Calculated properties

crystal & space group & case & functional & remark & result & lab value \\
\hline
V4GaB & P4/mcc & - & rSCAN & doubtful: it includes the strain energy of another functional's geometry & ΔHf -0.38 eV/atom & - \\
Ti2Co2Ag & P4/mbm & - & DFT (LDA) & - & D(E) averaged from about 0.2 eV below to about 0.2 eV above EF 0.658 states/eV per atom & - \\
Hf2TiCrN4 & Imma & ordered, space group Imma, 62% unlike pairs & DFT (r2SCAN) & - & average volume per atom 10.5 Å^3/atom & - \\
In2CuMnS4 & Pmm2 & - & DFT-PBEsol & - & total magnetic moment per atom 0.53 μB per atom & - \\
Sr4Zr4O11 & Amm2 & - & DFT-PBEsol & doubtful: the gap is so narrow that the bands may be crossed or inverted & calculated Eg 0.11 eV & - \\
In2Ga2BN5 & R3m & - & DFT-PBEsol & - & average volume per atom 11.9 Å^3/atom & - \\
Sr2Pd4ZnGe3 & P-4m2 & - & OFR2 & - & D(E) averaged from about 0.2 eV below to about 0.2 eV above EF 0.503 states/eV per atom & - \\
LaTaO4 & Cmc21 & - & DFT (r2SCAN) & - & cell length a 3.956 Å; unit-cell edge length b 14.74 Å; lattice parameter c 5.646 Å; calculated density 7.747 g/cm3; ⟨dNN⟩ 2.024 Å & a = 3.948, b = 14.688, c = 5.679 Å (diffraction, on the paper's own axes) \\
Hf2V3Cu & R-3m & - & WC & - & D(E) averaged from about 0.2 eV below to about 0.2 eV above EF 1.115 states/eV per atom & - \\
ZrTe & P-6m2 & -2.4% [11-20] uniaxial strain & DFT-PBEsol & - & calculated Eg 0.00 eV & - \\
Sc3Y2Ga2N7 & R3m & +2.4% biaxial strain in the (0001) plane, other dimensions held & DFT-PBEsol & - & conduction-band effective mass 0.37 m_0 & - \\
Ti4Mn3Rh & P4/mmm & -4.5% [110] uniaxial strain & DFT (r2SCAN) & - & average volume per atom 13.2 Å^3/atom & - \\